Calculated properties

When AlInAsP (No. 115) is calculated with PET-MAD-S 1.6 (machine-learned potential), the cell volume per atom is 24.3 A^3/atom. We ran DFT (r2SCAN) on Ta2TiCo9 (P-3m1) and found that its cell volume per atom is 11.5 A^3/atom. When Re4S4TeSe3 (No. 160) is calculated with DFT (r2SCAN), the cell volume per atom is 19.7 A^3/atom. We ran HSE12s on Ir2PtCuAl4 (C222) and found that its cell volume per atom is 13.6 A^3/atom. When TiWSi2 (No. 11) is calculated with DFT-PBEsol, the cell volume per atom is 14.2 A^3/atom. When kesterite Cu2ZnSnSe4 (I-4) is calculated with DFT (r2SCAN), the cell volume per atom is 23.1 A^3/atom. Measurements on Cu2ZnSnSe4 (I-42m) find a volume of 22.93 Å³/atom (diffraction). We ran DFT (r2SCAN) on SiGeSe4O12 (No. 2) and found that its cell volume per atom is 13.7 A^3/atom. We ran DFT-PBEsol on alpha-tellurium dioxide ((110) in-plane biaxial strain of -2%) and found that its cell volume per atom is 14.0 A^3/atom. As measured, unstrained TeO2 (P41212) has a volume of 14.66 Å³/atom (diffraction). When AlIrZrMg (No. 216) is calculated with PET-MAD-S 1.6 (machine-learned potential), the cell volume per atom is 16.8 A^3/atom. We ran GAM on Ca3AgMg2 (P4/mmm) and found that its cell volume per atom is 29.5 A^3/atom. When MgCdO2 (R-3m) is calculated with MS2, the cell volume per atom is 11.2 A^3/atom. When lanthanum yttrium oxide (No. 12) is calculated with vdW-DF-cx, the cell volume per atom is 14.9 A^3/atom. We ran r²SCAN+SOC on Al3W (No. 123) and found that its cell volume per atom is 15.6 A^3/atom. We ran DFT (r2SCAN) on PbHgCa2 (No. 225) and found that its cell volume per atom is 28.4 A^3/atom. When CuSrBaO2Se (No. 139) is calculated with PET-MAD-S 1.6 (machine-learned potential), the cell volume per atom is 18.9 A^3/atom. We ran DFT-PBEsol on LaYRu2Co2B4 (C222) (+0.75% uniaxial strain along [100]) and found that its cell volume per atom is 13.6 A^3/atom.